Calculated properties

Y7Ir2Te2 [Imm2], +1.5% biaxial strain in the (010) plane by DFT-r2SCAN => calculated VBM–CBM gap 0.0 eV
Al6 Ni1 Rh3 [No. 38] by vdW-DF-C09 => calculated VBM–CBM gap 0.0 eV
HgPb3S2SeTe [I4mm] by SCAN+rVV10 => calculated VBM–CBM gap 0.0 eV
cobalt chloride [No. 164] by DFT-HSE06 => calculated VBM–CBM gap 4.1 eV; vs experiment: CoCl2 (R-3m): optical gap 3.35 eV (single crystal, charge-transfer absorption edge)
1T-vanadium ditelluride, under biaxial strain of -3% in the (0001) plane by LDA+SOC => calculated VBM–CBM gap 0.0 eV
ordered Sn0.4Si0.2Ge0.4 [No. 160] by DFT-HSE06 (remark: doubtful) => calculated VBM–CBM gap 0.3 eV
Bi2Si3O9 [P63/m], at 8 GPa by DFT-HSE06 => calculated VBM–CBM gap 5.0 eV
Be1 Mg1 S6 Zn4 [No. 8], -2% strain applied along the [100] axis by DFT-HSE06 => calculated VBM–CBM gap 3.8 eV
Mn2InGa [P4/mmm] by DFT-PBEsol => calculated VBM–CBM gap 0.0 eV
Ca2 Se4 Sn1 [No. 65] by evGW@r2SCAN => calculated VBM–CBM gap 1.9 eV
Mn1 Ni4 Pd3 [No. 139] by DFT-HSE06 => calculated VBM–CBM gap 0.0 eV
Cd6 Se5 Te1 [No. 164] by TASK => calculated VBM–CBM gap 0.0 eV
Ti4IrNi3 [R-3m] by DFT-HSE06 => calculated VBM–CBM gap 0.0 eV
C1 P1 W3 [No. 63] by r2SCAN-L => calculated VBM–CBM gap 0.0 eV
FeIr2Zn [P4/mmm], +2% biaxial strain in the (001) plane by DFT-PBEsol => calculated VBM–CBM gap 0.0 eV
lanthanum scandate [No. 13], in the unit cell of LaLuO3 by HISS => calculated VBM–CBM gap 5.5 eV; vs experiment: unstrained LaScO3 (Pnma): band gap 6.0 eV (onset of optical conductivity)
Bi2 O1 Sr5 Te1 [No. 123], P = 1.5 GPa by DFT-HSE06 => calculated VBM–CBM gap 1.3 eV
Cd2 Se3 Te2 Zn3 [No. 160] by GW (G0W0 from r2SCAN) => calculated VBM–CBM gap 1.0 eV
Sc8AsPBi6 [Immm], +1% biaxial strain in the (100) plane by BEEF-vdW => calculated VBM–CBM gap 0.0 eV
Al4 Cu1 Ir5 [No. 123], biaxially strained by -1.5% in the (001) plane, cell otherwise fixed by DFT-r2SCAN => calculated VBM–CBM gap 0.0 eV
disilicon dinitride oxide [No. 36], sheared by +1.2% between the [100] and [010] axes by PBEsol0 => calculated VBM–CBM gap 7.2 eV
Ba1 Ca1 In1 O6 Ru1 [No. 216], in the unit cell of BaCaRuAlO6 by MVS => calculated VBM–CBM gap 0.9 eV
Hg2 P4 Si1 Sn1 [No. 39] by DFT-HSE06 => calculated VBM–CBM gap 0.7 eV
ZnGeS3 [R-3] by revTPSS => calculated VBM–CBM gap 1.2 eV
Ta2Cd [I4/mmm] by MS-B86bl => calculated VBM–CBM gap 0.0 eV
Nb3Ni2 [P63/mmc] by DFT-HSE06 => calculated VBM–CBM gap 0.0 eV
HgBe4Se2Te3 [R3m] by DFT-HSE06 => calculated VBM–CBM gap 0.9 eV
HfSnS2Te2 [P-3m1] by HSE06+D3(BJ) => calculated VBM–CBM gap 0.0 eV
Ag1 P1 S1 [No. 62], sheared by +3% between the [010] and [100] axes by DFT-PBEsol => calculated VBM–CBM gap 0.0 eV
C7H5N [Pc] by HISS+SOC => calculated VBM–CBM gap 4.9 eV
Al2 As6 B1 Ga1 In2 [No. 1], P1-ordered, unlike-pair fraction 60% by DFT-HSE06 => calculated VBM–CBM gap 0.8 eV
Al5 Cu2 Ir2 Ni1 [No. 8] by DFT-HSE06 => calculated VBM–CBM gap 0.0 eV